First-principles data

intermetallic ZrVPt4Ga2 (P-3m1), (2,2) superlattice; PET-OMat-S (machine-learned potential); bulk modulus B_0 177 GPa
ceria (CeO2); PET-OMat-S (machine-learned potential); bulk modulus B_0 174 GPa; vs lab value: bulk modulus = 204 GPa (fluorite, 300 K)
intermetallic Ta2Nb5V5 (P2/m), (1,1) superlattice; PET-OMat-S (machine-learned potential); bulk modulus B_0 166 GPa
intermetallic Au2Ga (I4/mmm); GGA-PBEsol; bulk modulus B_0 129 GPa
yttrium platinum lead germanide Y2Pt4PbGe (P-6m2), (2,2) superlattice; PET-OMat-S (machine-learned potential); bulk modulus B_0 118 GPa
La2MgCN (Cmme), (2,2) superlattice; PET-OMAD-S (machine-learned potential); bulk modulus B_0 70 GPa
titanium niobium tungsten carbide TiNbW2C3 (Cm), (1,1) superlattice; PET-MAD-S 1.6 (machine-learned potential); bulk modulus B_0 263 GPa
yttrium platinum germanide YPt2Ge (P6_3/mmc); PET-OMat-S (machine-learned potential); bulk modulus B_0 136 GPa
intermetallic MoCoRhGa (P4/mmm), (2,2) superlattice; PET-OMat-S (machine-learned potential); bulk modulus B_0 198 GPa
intermetallic AlAg (P-3m1), (2,2) superlattice; PET-MAD-S 1.6 (machine-learned potential); bulk modulus B_0 93 GPa
CaYSeS (P4/mmm), 1 + 1 superlattice; MACE-MPA-0 (machine-learned potential); bulk modulus B_0 67 GPa
SnGeO4 (P-42_1m), (2,2) superlattice; HSE06; bulk modulus B_0 226 GPa
intermetallic TiRhCu2Ni2 (P-4m2), (2,2) superlattice; GGA-PBEsol; bulk modulus B_0 211 GPa
HfZrB (P2/c), 2 + 2 superlattice; MACE-MPA-0 (machine-learned potential); bulk modulus B_0 131 GPa
intermetallic TaNbCr3Co (P2/c), (2,2) superlattice; MACE-MPA-0 (machine-learned potential); bulk modulus B_0 198 GPa
cubic Laves phase Os2La; PET-MAD-S 1.6 (machine-learned potential); bulk modulus B_0 146 GPa
Mg2SnGeO6 (Amm2), 2 + 2 superlattice; MACE-MPA-0+D3(BJ) (machine-learned potential); bulk modulus B_0 157 GPa
intermetallic WPd2Cd (R-3m); GGA-PBEsol; bulk modulus B_0 186 GPa
SrO (P63/mmc); HSE06; bulk modulus B_0 89 GPa; vs lab value: SrO (phase not stated): bulk modulus = 87.7 GPa (80 K, from single-crystal elastic constants)
Ta2Mo2CoIrRh2 (Pmmm), 1 + 1 superlattice; HSE06; bulk modulus B_0 285 GPa
ScSeF (P4/nmm); PET-MAD-S 1.6 (machine-learned potential); bulk modulus B_0 104 GPa
intermetallic LiTaFeSn (F-43m); MACE-MPA-0 (machine-learned potential); bulk modulus B_0 187 GPa
RuFeSrBaO6 (F-43m), (1,1) superlattice; PET-OMat-S (machine-learned potential) (remark: not the ground state); bulk modulus B_0 147 GPa
Ti4MnCr (Cmmm), 1 + 1 superlattice; PET-OMat-S (machine-learned potential); bulk modulus B_0 126 GPa
ZrHfSiGeSe8 (P2), (2,2) superlattice; PET-OMAD-S (machine-learned potential); bulk modulus B_0 83 GPa
Mo3W3Si2 (R32), 1 + 1 superlattice; GGA-PBEsol; bulk modulus B_0 282 GPa
intermetallic Nb2Co3Ru (R-3m); GGA-PBEsol; bulk modulus B_0 266 GPa
Ti6AlSn (P-3m1), 2 + 2 superlattice; GGA-PBEsol; bulk modulus B_0 124 GPa
intermetallic Pd2AlCu (Pmma), (2,2) superlattice; GGA-PBEsol; bulk modulus B_0 179 GPa
intermetallic Nd2CdHg (P4/mmm), (1,1) superlattice; SevenNet-0 (machine-learned potential); bulk modulus B_0 55 GPa
VNbKCsN4 (F-43m), (1,1) superlattice; SevenNet-0 (machine-learned potential); bulk modulus B_0 109 GPa
Sn2Ni2La2SiGe (Amm2), (1,1) superlattice; PET-OMat-S (machine-learned potential); bulk modulus B_0 81 GPa